MACE-MPA-0 (machine-learned potential) run on Ba3La6CoCu2 (P-31m), ordered, space group P-31m, 33% unlike pairs finished: energy relative to the P-31m order with 67% unlike pairs = 3.924 meV/atom
r2SCAN-L run on Pt2VS6 (C2/m), with the lattice vectors of Pt2TaS6 finished: magnetic moment = 0.1 μB/atom
PET-OMat-S+D3(BJ) (machine-learned potential) run on NaCuHgSiS4 (I-4) finished: volume = 21 Å³/atom
PET-OMat-S (machine-learned potential) run on Ir2Co2PtAl5 (C2/m) (remark: without LO-TO splitting) finished: highest zone-center phonon = 360 cm-1
TASK run on Y6SiC2I6 (C2/m) finished: calculated band gap = 1.1 eV
GGA-PBEsol run on K2NiF4-type calcium orthogermanate, biaxial ε∥ = +1.5%, (001) plane finished: volume = 12 Å³/atom [experimental value: unstrained Ca2GeO4 (Pnma): volume 14.46 Å³/atom (295 K, diffraction)]
GGA-PBEsol run on In2B4PSb5 (P3m1) finished: volume = 21 Å³/atom
r²SCAN run on Tl4HClBr2 (P2/m) finished: transverse speed of sound in a polycrystal = 0.966 km/s, elastic Debye temperature = 102.2 K
r²SCAN run on BaYLiSSe2 (Cmcm), with the lattice vectors of BaScLiSSe2 finished: calculated smallest direct gap = 2.049 eV
optPBE-vdW run on BaCa2Cu2Si2 (R-3m), on the lattice of BaCa2Cu2Ga2 finished: density of states within about 0.2 eV of the Fermi level = 0.429 states/eV per atom
GGA-PBEsol run on Cu3Au-type PtNi3, AFM, alternating (111) planes finished: density of states within about 0.4 eV of the Fermi level = 2.035 states/eV per atom, largest spin moment on one atom = 0.111 μB, energy relative to the ferromagnetic start = 38.63 meV per Ni atom
HSEsol run on Zn5CrNi2O8 (P4/mmm) finished: calculated band gap = 0.0 eV
r²SCAN run on Hg3SeTe2 (I-4m2) finished: volume = 34 Å³/atom
GGA-PBEsol run on Ta6GaSi (P-6m2) finished: density of states within about 0.2 eV of the Fermi level = 1.242 states/eV per atom
revTPSS run on C5FeO5 (C2/c), 3 GPa finished: calculated smallest direct gap = 3.617 eV
PET-OMat-S (machine-learned potential) run on Cs2Rb2NiPdSe4 (Pmm2) finished: lowest optical phonon at the zone centre (negative if imaginary) = 14.09 cm⁻¹